DFT results

triclinic Al₁₄In₁₆ZnSiP₃₂ in No. 1 by r²SCAN+rVV10 -> volume 22.6 Å³/atom
monoclinic Sc₅Sr₂O₉ in No. 12 by DFT (r2SCAN) -> volume 12.4 Å³/atom
rocksalt lanthanum mononitride, non-spin-polarized by DFT (r2SCAN) -> volume 18.7 Å³/atom; vs measured: LaN (Fm-3m): volume = 18.62 Å³/atom (diffraction)
Ir2Cu3 in R-3m by DFT (r2SCAN) -> volume 12.9 Å³/atom
tetragonal NiMgSi in No. 129 by DFT (r2SCAN) -> volume 14.8 Å³/atom
orthorhombic MnCuAsO₄ in No. 63 by r²SCAN+U -> volume 11.7 Å³/atom
tetragonal La₃₂CTe₂₃ in No. 82 by r²SCAN+rVV10 -> volume 31.2 Å³/atom
rhombohedral TlZr₂ScC₂S₂ in No. 166 by DFT (r2SCAN) -> volume 17.4 Å³/atom
rhombohedral RuZrRhScTe₂ in No. 160 by DFT (PBEsol) -> volume 20.3 Å³/atom
SrLaO(OH)Se in R-3m by optB86b-vdW -> volume 18.8 Å³/atom
Y4Ga2N in I4/mmm by DFT (r2SCAN) -> volume 23.3 Å³/atom
La5Ta2O12 in C2/m by DFT (r2SCAN) -> volume 15.6 Å³/atom
hexagonal TaCuSe₂ in No. 186 by DFT (r2SCAN) -> volume 18.7 Å³/atom
Tl2ZnSiS4 in I-4 by r²SCAN+rVV10 -> volume 23.9 Å³/atom
monoclinic Rh₂Si₃Te₃ in No. 7 by r²SCAN+rVV10 -> volume 21.1 Å³/atom
cubic TaCs₃O₄ in No. 198 by r²SCAN+rVV10 -> volume 24.3 Å³/atom
rhombohedral potassium bismuthate (KBiO₃) in No. 148 by hybrid DFT (HSE06) -> volume 17.1 Å³/atom
orthorhombic SrK₂TeI₂ in No. 72 by DFT (r2SCAN) -> volume 41.8 Å³/atom
Si(SO4)2 in Pnnm by HSEsol -> volume 10.5 Å³/atom
Si2BAs in I-42d by DFT (r2SCAN) -> volume 16.2 Å³/atom
monoclinic BiGe₃Te₄ in No. 6 by optB86b-vdW -> volume 28.8 Å³/atom
orthorhombic ThLa₂BaRb₄O₈ in No. 64 by DFT (r2SCAN) -> volume 20.2 Å³/atom
cubic cobalt aluminum oxide (CoAl₂O₄) in No. 227 by r²SCAN+U -> volume 9.5 Å³/atom
tetragonal Bi₂NaOS₂Cl in No. 129 by r²SCAN+rVV10 -> volume 21.8 Å³/atom
cubic Sn₄Au₄Zr₃ in No. 215 by DFT (r2SCAN) -> volume 24.3 Å³/atom
monoclinic AlCo₄Fe in No. 12 by DFT (r2SCAN) -> volume 11.4 Å³/atom
rhombohedral MgSc₂C in No. 166 by DFT (r2SCAN) -> volume 19.6 Å³/atom
tetragonal Ti₄SiSb₂ in No. 140 by DFT (r2SCAN) -> volume 18.6 Å³/atom
monoclinic Nb₇Ba₈K₈AsS₃₂ in No. 6 by HSEsol -> volume 28.0 Å³/atom
rhombohedral Zn₈Ni₃₂Ta₈C in No. 160, non-spin-polarized by DFT (r2SCAN) -> volume 11.9 Å³/atom
Hf5BN3 in Cm by DFT (r2SCAN) -> volume 13.5 Å³/atom
trigonal Ti₂Hg₄Te₃S in No. 164 by DFT (r2SCAN) -> volume 26.9 Å³/atom